Calculated properties

According to BEEF-vdW, lithium oxide (Fm-3m) has a G_iso of 70.3 GPa, an isotropic modulus of elasticity E of 164 GPa, an aggregate Poisson's ratio of 0.168, a c11 of 204 GPa, a c12 of 21.6 GPa and a c13 of 21.6 GPa. Experiment gives it a Young's modulus of 140 GPa (ceramic), a C11 of 216 GPa and a C12 of 21.5 GPa (300 K, inelastic neutron scattering).

According to B3LYP, orthorhombic lanthanum ferrite (Pnma) has a theoretical minimum direct energy gap of 3.57 eV.